DFT results

PtMg₂ (space group #225) by PBE => DOS within ~0.2 eV of EF 0.293 states/eV per atom, average Fermi velocity 9.699 10⁵ m/s, modulus of rigidity (Hill average) 25.76 GPa, E_Hill 68.80 GPa, elastic modulus C11 110.5 GPa, elastic modulus C12 49.50 GPa
L10 NiFe (space group P4/mmm), -4.5% biaxial strain in the (001) plane by r2SCAN => DOS within ~0.2 eV of EF 0.526 states/eV per atom, average Fermi velocity 5.609 10⁵ m/s, spin polarisation near the Fermi level -49.76 %, largest local magnetic moment (spin contribution) 2.808 μ_B, total energy per atom referenced to zero strain 49.09 meV atom⁻¹, average in-plane normal stress (+ tensile, − compressive) -16.71 GPa; vs measured: unstrained NiFe (alloy, Fm-3m): ordered moment = 2.6 μB (for Fe, neutron diffuse scattering)
AuVO₂ (space group #166) by revPBE => DOS within ~0.2 eV of EF 0.447 states/eV per atom, average Fermi velocity 3.075 10⁵ m/s, spin polarisation near the Fermi level 87.20 %, largest local magnetic moment (spin contribution) 0.998 μ_B
Ag (space group Im-3m) by rev-vdW-DF2 => DOS within ~0.2 eV of EF 0.282 states/eV per atom, average Fermi velocity 13.91 10⁵ m/s
Ca₂Y₂CAs₂ (space group #187), +4.5% shear deformation between [0001] and [1-100] by PBE (remark: doubtful) => DOS within ~0.2 eV of EF 0.103 states/eV per atom
Nb by PBEsol => DOS within ~0.2 eV of EF 1.495 states/eV per atom, average Fermi velocity 5.671 10⁵ m/s
HfCo₂Si (space group #123) by LAK => DOS within ~0.2 eV of EF 0.510 states/eV per atom
NbZrTiO₆ (space group #156) by PBEsol => DOS within ~0.2 eV of EF 0.494 states/eV per atom, spin polarisation near the Fermi level 97.87 %, largest local magnetic moment (spin contribution) 0.407 μ_B
Ti₃CN₂ (space group #71), +1.2% isotropic strain within the (010) plane by r2SCAN => DOS within ~0.2 eV of EF 0.356 states/eV per atom, total energy per atom referenced to zero strain 5.216 meV atom⁻¹, average in-plane normal stress (+ tensile, − compressive) 7.297 GPa
In₂NP (space group #156) by LDA => DOS within ~0.2 eV of EF 0.128 states/eV per atom
Mn₂ReCSn (space group #123), +1% biaxial strain in (001), no Poisson relaxation by PW91 => DOS within ~0.2 eV of EF 0.744 states/eV per atom, spin polarisation near the Fermi level -6.78 %, largest local magnetic moment (spin contribution) 1.613 μ_B
HfTaNb₂C₄ (space group #65), at 1.5 gigapascals by r2SCAN => DOS within ~0.2 eV of EF 0.310 states/eV per atom
Nb₂S₃Te (space group #156) by r2SCAN+rVV10 => DOS within ~0.2 eV of EF 0.954 states/eV per atom
Ga₂Al₃N₄As (space group #44) by r2SCAN => DOS within ~0.2 eV of EF 0.097 states/eV per atom
Ni₃Si (space group #221), +1% isotropic strain within the (001) plane by PBEsol (remark: doubtful) => DOS within ~0.2 eV of EF 0.454 states/eV per atom
InGaAsSb (space group P3m1), -1% biaxial strain in the (0001) plane by r2SCAN => DOS within ~0.2 eV of EF 0.090 states/eV per atom
B2 RuGa by WC => DOS within ~0.2 eV of EF 0.894 states/eV per atom, average Fermi velocity 4.800 10⁵ m/s
TaNbCN (space group P3m1), +2.4% uniaxial strain along [0001], other dimensions held by PBEsol => DOS within ~0.2 eV of EF 0.533 states/eV per atom, average Fermi velocity 3.704 10⁵ m/s, total energy per atom referenced to zero strain 15.27 meV atom⁻¹, uniaxial stress σ (positive in tension) 18.48 GPa
ZnHgS₂ (space group #166) by r2SCAN+rVV10+SOC => DOS within ~0.2 eV of EF 0.217 states/eV per atom, average Fermi velocity 4.116 10⁵ m/s
Fe₂Co₃PtNi₂ (space group #47), -3% isotropic strain within the (001) plane by PBEsol => DOS within ~0.2 eV of EF 0.858 states/eV per atom, spin polarisation near the Fermi level -52.62 %, largest local magnetic moment (spin contribution) 2.675 μ_B, total energy per atom referenced to zero strain 18.98 meV atom⁻¹, average in-plane normal stress (+ tensile, − compressive) -9.316 GPa
VAu4 (space group I4/m) by LDA => DOS within ~0.2 eV of EF 0.950 states/eV per atom, spin polarisation near the Fermi level 75.03 %, largest local magnetic moment (spin contribution) 1.737 μ_B; vs measured: ordered moment = 1 μB (for V, pulsed-field magnetization)
Fe₂Ni (space group #164) by LDA => DOS within ~0.2 eV of EF 1.014 states/eV per atom, average Fermi velocity 2.879 10⁵ m/s, spin polarisation near the Fermi level -57.71 %, largest local magnetic moment (spin contribution) 2.531 μ_B
CoNiSn (space group #156) by vdW-DF => DOS within ~0.2 eV of EF 0.861 states/eV per atom, spin polarisation near the Fermi level -23.62 %, largest local magnetic moment (spin contribution) 0.646 μ_B
Hg₃Bi₂ (space group #164), in the unit cell of Au₃Bi₂ by PW91 => DOS within ~0.2 eV of EF 0.407 states/eV per atom